Simulation summary

We ran r2SCAN on La2Ir2Pd [C2/m, monoclinic] and found that its lattice constant a is 9.606 Å, its cell length b is 5.608 Å, its c-axis lattice parameter is 4.639 Å, its theoretical density is 11.67 g/cm³, its mean distance to the closest neighbouring atom is 2.777 Å and its average distance between Pd and its 4 nearest neighbours is 2.743 Å.
When SrPb3S4 [R-3m, rhombohedral] (+0.5% uniaxial deformation along [1-100]) is calculated with r2SCAN, the lattice constant a is 4.256 Å, the c-axis lattice parameter is 41.49 Å, the theoretical density is 6.430 g/cm³, the mean distance to the closest neighbouring atom is 2.995 Å, the d_min(S–first shell) is 2.993 Å and the first-shell S bond distance (max.) is 3.021 Å.
When Ga3AlP3As [Cm, monoclinic] is calculated with r2SCAN, the lattice constant a is 12.93 Å, the cell length b is 3.897 Å, the c-axis lattice parameter is 6.750 Å, the theoretical density is 4.008 g/cm³, the mean distance to the closest neighbouring atom is 2.371 Å and the cell angle beta (conventional cell) is 100.0 °.
We ran r2SCAN on Al2In2N2PAs [Pmm2, orthorhombic] (biaxially strained by +1% in the (100) plane) and found that its lattice constant a is 3.795 Å, its cell length b is 7.168 Å, its c-axis lattice parameter is 5.285 Å, its theoretical density is 4.822 g/cm³, its mean distance to the closest neighbouring atom is 2.153 Å and its d_min(Al–first shell) is 1.995 Å.
We ran r2SCAN on NbRhCu4 [F-43m, cubic] (pressure: 9 GPa) and found that its lattice constant a is 6.634 Å, its theoretical density is 10.24 g/cm³, its mean distance to the closest neighbouring atom is 2.475 Å, its d_min(Rh–first shell) is 2.749 Å, its first-shell Rh bond distance (max.) is 2.873 Å and its ΔV/V is -3.903 %.
When MnZn3Te4 [P-42m, tetragonal] (biaxially strained by -1.6% in the (110) plane) is calculated with HSE06, the lattice constant a is 6.201 Å, the c-axis lattice parameter is 6.107 Å, the theoretical density is 5.387 g/cm³, the mean distance to the closest neighbouring atom is 2.656 Å, the d_min(Zn–first shell) is 2.647 Å and the first-shell Zn bond distance (max.) is 2.666 Å.
When Ti2W [I4/mmm, tetragonal] (biaxially strained by +3% in the (001) plane) is calculated with r2SCAN, the lattice constant a is 3.320 Å, the c-axis lattice parameter is 9.126 Å, the theoretical density is 9.231 g/cm³, the mean distance to the closest neighbouring atom is 2.738 Å, the d_min(Ti–first shell) is 2.738 Å and the strain perpendicular to the (001) plane is -4.642 %.
In the lab, MnGa4 (cubic PtHg4 type, Im-3m) at ambient pressure shows a = 5.596 Å (300 K, powder X-ray diffraction). When MnGa4 [Im-3m, cubic] (pressure: 4 GPa) is calculated with r2SCAN, the lattice constant a is 5.496 Å, the theoretical density is 6.679 g/cm³, the mean distance to the closest neighbouring atom is 2.380 Å, the d_min(Ga–first shell) is 2.380 Å, the first-shell Ga bond distance (max.) is 2.380 Å and the ΔV/V is -4.033 %.